- TiS3 (P21/m): HSE06 hybrid DFT formation enthalpy -1.09 eV/atom
- rocksalt ThC: MS2 formation enthalpy -0.25 eV/atom; vs observed: formation enthalpy = -29.6 kcal/mol (single crystal, 298 K)
- LuCd4O10B3 (Cm): PBE0 formation enthalpy -2.11 eV/atom
- NiNb2O6 (Pbcn): revPBE+D3 (remark: D3 may have made this false) formation enthalpy -2.10 eV/atom
- Ba2YInTe5 (Cmc21): vdW-DF3-opt2 formation enthalpy -1.34 eV/atom
- SrSeO4 (P21/c): DFT (PBE) formation enthalpy -1.68 eV/atom; vs observed: formation enthalpy = -1143 kJ/mol (298 K)
- rock-salt HfN (Fm-3m), on the r2SCAN structure: RPA formation enthalpy -1.77 eV/atom; vs observed: formation enthalpy = -88.2 kcal/mol (B1, 298 K)
- α-VAg3O4: vdW-DF2 formation enthalpy -1.42 eV/atom
- Rh2TiSn (I4/mmm): BEEF-vdW, with its ensemble's spread formation enthalpy -0.71 eV/atom
- Mn5Si3-type Zr5Si3: DFT (PBEsol) formation enthalpy -0.89 eV/atom; vs observed: formation enthalpy = -613 kJ/mol
- cubic SiB6: vdW-DF2 formation enthalpy 0.37 eV/atom; vs observed: SiB6 (phase not stated): formation enthalpy = -0.181 eV/atom
- defect chalcopyrite Ga2CdS4: r²SCANh formation enthalpy -0.88 eV/atom
- willemite (Zn2SiO4): r²SCAN+rVV10 formation enthalpy -2.29 eV/atom; vs observed: formation enthalpy = -391.9 kcal/mol (willemite, 298 K)
- ruthenium titanium germanide Ru2TiGe (Fm-3m): HSE06+D3 formation enthalpy -1.08 eV/atom
- vacancy-ordered double perovskite SnCs2Br6 (Fm-3m): DFT (PBE) formation enthalpy -1.26 eV/atom
- Tl3PS4 (Pnma): BLYP (remark: it relaxed far from the starting structure) formation enthalpy -0.48 eV/atom
- Ca2Mg5Si8O22(OH)2 (C2/m): HSEsol formation enthalpy -2.95 eV/atom; vs observed: formation enthalpy = -12314 kJ/mol (tremolite, 298 K, assessed database value)
- D022 Al3Nb (I4/mmm): r2SCAN meta-GGA formation enthalpy -0.48 eV/atom
- Co2TiGa (Fm-3m): PBE0 formation enthalpy -0.57 eV/atom; vs observed: formation enthalpy = -217 kJ/mol (give or take 0.027, at 298 K, by direct synthesis calorimetry)
- ThS (Fm-3m): PET-OMat (a learned potential that was trained on PBE), at its own relaxed structure and not DFT's formation enthalpy -1.84 eV/atom; vs observed: formation enthalpy = -399.6 kJ/mol (298 K)
- cubic BiAgCs2Cl6: HSE06 hybrid DFT formation enthalpy -1.44 eV/atom
- barium gallium tin selenide Ba4Ga4SnSe12 (P-421c): HSE06 hybrid DFT formation enthalpy -1.34 eV/atom
- cesium cadmium tin selenide Cs2CdSn3Se8 (P212121): DFT (PBE) formation enthalpy -0.68 eV/atom
- cesium mercury iodide Cs2Hg3I8 (Cm): HSE06, corrected for spin-orbit coupling (remark: it relaxed far from the starting structure) formation enthalpy -0.84 eV/atom
- silver palladium oxide Ag2PdO2 (Immm): DFT (PBEsol) formation enthalpy -0.21 eV/atom
- Pr-Ni compound PrNi5 (P6/mmm): PBE+D3 formation enthalpy -0.24 eV/atom; vs observed: formation enthalpy = -160.6 kJ/mol (CaCu5 type)
- B1 CaO: optB86b-vdW formation enthalpy -3.21 eV/atom; vs observed: formation enthalpy = -635.1 kJ/mol (cubic, 298 K)
- mullite-type Fe4Bi2O9: r²SCAN+U, corrected for spin-orbit coupling formation enthalpy -1.54 eV/atom
- calcium fluoride CaF2 (Fm-3m): PET-OMATPES (a learned potential that was trained on r²SCAN), at its own relaxed structure and not DFT's formation enthalpy -4.25 eV/atom; vs observed: formation enthalpy = -1219.6 kJ/mol, or -4.2134 eV/atom (fluorite, 298 K)
- tetragonal KN3: r²SCANh formation enthalpy -0.16 eV/atom; vs observed: formation enthalpy = -0.33 kcal/mol
- KFeO2 (Pbca): DFT (PBEsol) formation enthalpy -1.54 eV/atom; vs observed: formation enthalpy = -691 kJ/mol, or -1.79 eV/atom (298 K, thermochemical tables)
- 1T-PtS2: r²SCAN+rVV10 formation enthalpy -0.44 eV/atom; vs observed: formation enthalpy = -26.64 kcal/mol (298 K)